Calculated properties

At the r2SCAN level, Ti3Nb7Ge6 in P-62m shows a density ρ of 7.58 g cm⁻³, a cohesive energy (E_coh) of 5.70 eV atom⁻¹ and a density of states at the Fermi energy of 0.58 per eV per atom.

At the DD-r2SCANH level, Li2Ca2O3 in Immm shows a computed E_gap of 7.31 eV.

At the HSE06 momentum matrix elements and transition energies level, an impurity atom of carbon in the Al10Ga26N36 lattice shows a radiative electron capture coefficient of 0.536 10⁻¹³ cm³/s.

At the VASP (PBEsol, Makov-Payne) level, threefold-coordinated oxygen vacancy adjacent to Si in HfO2 at Δμ(O) = −2 eV shows an energy depth of the first captured electron of 1.07 eV, a first-electron relaxation energy of 1.01 eV, an optical detrapping energy of the first captured electron of 2.08 eV and a binding energy E_b of 0.855 eV.

According to r2SCAN, interstitial H in Sc3IrGa3Si2 in P-62m has a H binding energy (one added atom) of -0.68 eV, a ΔV on adding one H atom of 2.2 Å³ and a net cell magnetic moment change ΔM for one added H atom of 0.00 μ_B.

At the r2SCAN level, Rb2Zn3O4 in C2/c shows a cell volume per atom of 15.4 Å³/atom.

At the r2SCAN level, the ScBe3AlC3 (10-2) surface in P2_1/m shows an E_surf of 1.85 J/m2.

At the r2SCAN+rVV10, with faces that a learned potential relaxed and DFT didn't level, Sc4C2PI in R-3m shows a formation energy of a 5 nm nanoparticle from MLIP-relaxed slabs (no DFT relaxation) of -0.929 eV atom⁻¹.

At the r2SCAN level, the AcMg2PdSi (001) surface in I4/mmm shows an E_surf of 0.48 J/m2.

At the r2SCAN level, Cu3RhCl6 in R-3 shows a net spin moment of 0.00 μ_B/atom.

At the VASP (PBEsol with hybrid band edges) level, Se-doped CuI (10^18.5 cm⁻³) grown at 350 °C with an anion share of 0.75 shows a log₁₀ of the valence-band hole concentration in cm⁻³ of 19.12, a base-10 logarithm of the equilibrium solubility in cm⁻³ of 17.59 and a solute supersaturation Δμ of 0.0573 eV.

According to our DFT code (r2SCAN), 4H-SiC with aluminum doping of 10^18.4 cm⁻³ for a growth temperature of 1900 °C and an anion share of 0.8 has a log₁₀ of the valence-band hole concentration in cm⁻³ of 17.75, an acceptor ionization energy E_A of 0.160 eV, a log10 of the compensating charge concentration in cm⁻³ of 12.78 and a solute supersaturation Δμ of -1.47 eV.

According to r2SCAN, P-containing Si(001) at +2% strain in equilibrium with a reservoir of Cl at Δμ = −0.57 eV has a γ of 0.968 J/m2, a threshold chemical potential for clearing of -1.01 eV and a distance to the nearest phase boundary of 0.44 eV.

At the r2SCAN level, the Rh2HfSn (110) surface in Fm-3m (remark: on (110), nearest to Hf and Rh) shows a CH4 dissociated-state energy with the fragments next to each other (r2SCAN meta-GGA) of -0.02 eV.

According to r2SCAN+rVV10, Ba2ScIn3O8 in P2_1/c has a density ρ of 6.78 g cm⁻³, an energy above the lowest-energy combination of other phases of 20 meV per atom and a cohesive energy (E_coh) of 5.39 eV atom⁻¹.

At the RPBE level, Ir3Au/Ru(0001) under −1% strain at 170 °C and 10000 Pa (remark: counted from water less hydrogen) shows an energy of oxygen in the adsorbed state of 0.81 eV.

According to rev-vdW-DF2, MgAl2Te4 in R-3m has a density ρ of 4.50 g cm⁻³.

At the VASP (PBEsol) level, WS2, doped with 10^19.5 cm⁻³ Nb, grown at 700 °C with anion share 0.7 (remark: an upper limit) shows a log10 of the compensating charge concentration in cm⁻³ of 12.

According to r2SCAN+rVV10, LiPtInPb in F-43m has a net spin moment of 0.00 μ_B/atom.

At the r2SCAN level, NaLi3SiO4 in I4_1/a shows a cell volume per atom of 10.1 Å³/atom. When it is measured, the volume is 10.20 Å³/atom (293 K, diffraction).

At the PBEsol energies in the five-frequency model level, gold in copper at −0.9 GPa and 410 °C (remark: positive pressure is hydrostatic tension) shows a Q (impurity diffusion) of 2.03 eV.

According to r2SCAN, La2NiSb4 in P-4m2 has a heat of formation of -0.94 eV atom⁻¹.

According to r2SCAN, RbK2GdV2O8 in P-3m1 has a heat of formation of -2.78 eV atom⁻¹.

At the r2SCAN+rVV10 level, the BaGeH (130) surface in Cmcm shows a work function Φ of 3.31 eV.